optB86b-vdW run on chalcopyrite CuGaSe2 finished: C33 = 87.3 GPa, C44 = 38.3 GPa, C66 = 38.8 GPa
DD-RSH-CAM with spin-orbit coupling run on Pb4Ga4GeS12 (space group P-421c), on the r2SCAN structure finished: calculated minimum direct energy gap = 3.23 eV; vs experiment: band gap = 2.35 eV (tetragonal, approximate)
r2SCAN run on Eu2ZnGe2OS6 (space group P-421m) finished: unit-cell parameter c = 6.143 angstrom; vs experiment: a = 9.397, c = 6.159 Å (powder XRD)
B3LYP run on orthorhombic BeSiN2 (space group No. 33) finished: calculated minimum direct energy gap = 7.35 eV
HSE06 run on B2 ScAg (space group Pm-3m) finished: volume per atom = 20.2 Å3/atom; vs experiment: volume = 19.86 Å³/atom (diffraction)
r2SCAN+U run on spinel CdCr2O4 (remark: the highest of several; with HSE06's ε∞) finished: LO phonon frequency at Γ = 689 cm⁻¹
B3LYP run on LiSrAl3N4 (space group No. 2), on the r2SCAN structure finished: calculated minimum direct energy gap = 4.87 eV
MS2 run on BiCuOSe (space group No. 129) finished: rigidity modulus μ of the isotropic aggregate = 35.3 GPa, Young's modulus (isotropic average) = 93.4 GPa, Poisson coefficient ν in the isotropic approximation = 0.323, C11 = 155 GPa, C12 = 70.5 GPa, C13 = 65.0 GPa; vs experiment: Young's modulus = 76.5 GPa (298 K), Poisson's ratio = 0.25 (298 K)
optB86b-vdW run on P2Se5 (space group No. 14) finished: volume per atom = 25.8 Å3/atom; vs experiment: volume = 26.97 Å³/atom (295 K, diffraction)
LDA run on A15 V3Ga (space group Pm-3n) finished: spin magnetic moment of V = 0.00 μ_B
vdW-DF-cx run on rock-salt LiCl (space group Fm-3m) finished: a-axis lattice constant = 5.101 angstrom; vs experiment: a = 5.15 Å (rock salt)
vdW-DF3-opt2 run on hauerite (MnS2) (space group No. 205) finished: magnetic moment per atom = 0.33 μB/atom